1. 1T-HfS2 (space group P-3m1), -2% biaxial strain in the (0001) plane: HSE03 theoretical direct band gap 2.354 eV
2. ZrW2TiSi4 (space group Pmm2): r2SCAN ΔHf -0.21 eV atom⁻¹
3. zinc chromite (ZnCr2O4) (space group I41/amd): PBEsol theoretical direct band gap 1.227 eV
4. Ni2GaAl (space group P4/mmm), +1% equibiaxial strain in (110): PBE V/N 12.3 Å³/atom
5. ZnNi2O4 (space group Fd-3m), +2% biaxial strain in the (111) plane: vdW-DF2 electronic DOS in a window of about ±0.4 eV centered on the Fermi energy 0.492 states/eV per atom, electron spin polarization in an energy window around EF 93.53 %, maximum site-projected spin moment 0.917 μB
6. BST50 (BaSrTi2O6) (space group Pm): r2SCAN (remark: doubtful) orientationally averaged effective hole mass (harmonic average) 1.334 mₑ
7. SiC3 (space group R3m), -0.75% equibiaxial strain in (0001): PBEsol energy difference ΔE with respect to the unstrained lattice 1.984 meV per atom, average in-plane stress (tensile positive) -5.216 GPa
8. Al2Ga2SiO8 (space group C2/m): rSCAN theoretical direct band gap 3.827 eV
9. titanium monosilicide (TiSi) (space group Cmmm), +2.4% (100) biaxial strain, out-of-plane dimension fixed: r2SCAN electronic DOS in a window of about ±0.2 eV centered on the Fermi energy 0.539 states/eV per atom
10. LiCr2IO6 (space group P-31m): r2SCAN maximum site-projected spin moment 2.770 μB
11. lithium indium oxide (LiInO2) (space group P4/mmm), external pressure of 10 GPa: vdW-DF2 V/N 10.7 Å³/atom
12. NbMoS4 (space group P-6m2), +0.75% uniaxial strain along [11-20]: PBE+D3(BJ) V/N 18.0 Å³/atom
13. AlIn3O6 (space group R3), +1.6% (0001) biaxial strain, out-of-plane dimension fixed: PBE avg. NN distance rNN 2.042 Å, minimum first-shell distance around Al 1.963 Å, longest Al bond length in the first coordination shell 2.031 Å
14. arsenic trisulfide (As2S3), free-standing 2D crystal, in-plane uniaxial ε = +1%, ⊥ shortest lattice translation: PBE+D4 E_vac − E_CBM 3.82 eV
15. Al2SeS (space group P-6m2), same cell size and shape as Ga2SeS: HSE06 theoretical direct band gap 2.902 eV
16. CdZnW2O8 (space group P2), -3% (001) biaxial strain, out-of-plane dimension fixed: PBE0@PBE theoretical direct band gap 5.413 eV
17. MnZnOTe (space group P3m1), +1% biaxial strain in the (0001) plane: CHGNet 0.3.0 (machine-learned potential) energy difference ΔE with respect to the unstrained lattice 1.191 meV per atom, average in-plane stress (tensile positive) 0.874 GPa
18. W3MoS8, free-standing 2D crystal, in-plane uniaxial ε = +1%, ⊥ shortest lattice translation: PBEsol ionization potential 5.82 eV
19. W2PtSi3 (space group Cm), same cell size and shape as W2GeSi3: r2SCAN avg. NN distance rNN 2.573 Å, average nearest-neighbor distance at the 10-coordinate Pt site 2.685 Å
20. wurtzite magnesium telluride (space group P63mc): RPBE V/N 35.5 Å³/atom [experimental value: volume = 33.00 Å³/atom (diffraction)]
21. LaCuOS (space group P4/nmm), +1.5% biaxial strain in the (110) plane, other dimensions held: PBE (remark: without LO-TO splitting) highest Γ-point phonon frequency 442 cm-1
22. 3C-silicon carbide, +3% (111) biaxial strain, out-of-plane dimension fixed: GFN1-xTB (tight binding) theoretical direct band gap 3.651 eV [experimental value: unstrained SiC (3C, F-43m): smallest direct gap = 6.0 eV (298 K)]
23. GeBi2Te4 (space group R-3m): r2SCAN+rVV10 theoretical energy gap 0.90 eV [experimental value: band gap = 0.18 eV]
24. Ni2InAs (space group Pmn21): MACE-MPA-0 (machine-learned potential) G_VRH 39.63 GPa, E_VRH 105.4 GPa
25. TiWO5 (space group Pm): r2SCANh theoretical energy gap 2.41 eV
26. Sn2SiGeO8 (space group Imm2): LAK ΔHf -2.09 eV atom⁻¹
27. NaLiCl2 (space group P4/mmm), -4.5% biaxial strain in the (001) plane, other dimensions held: WC energy difference ΔE with respect to the unstrained lattice 22.23 meV per atom, average in-plane stress (tensile positive) -4.562 GPa
28. ScInN2 (space group R3m): PBE V/N 15.3 Å³/atom
29. cubic niobium carbide: LDA mass per unit volume 8.017 g/cm3, avg. NN distance rNN 2.215 Å, a 4.430 Å, average nearest-neighbor distance at the 6-coordinate Nb site 2.215 Å [experimental value: density = 7.8 g/cm³ (face-centred cubic), a = 4.458 Å (fcc)]
30. Fe2Pt3 (space group R-3m), ferromagnetic order: r2SCAN+rVV10 net magnetization 1.33 Bohr magnetons per atom
31. Ti2NbVO8 (space group Cmm2), +1.2% strain applied along the [010] axis: PBE longest O bond length in the first coordination shell 2.093 Å, average transverse strain -0.122 %
32. InGa4AlN6 (space group Cm), -1% strain applied along the [100] axis: MACE-MPA-0 (machine-learned potential) V/N 12.1 Å³/atom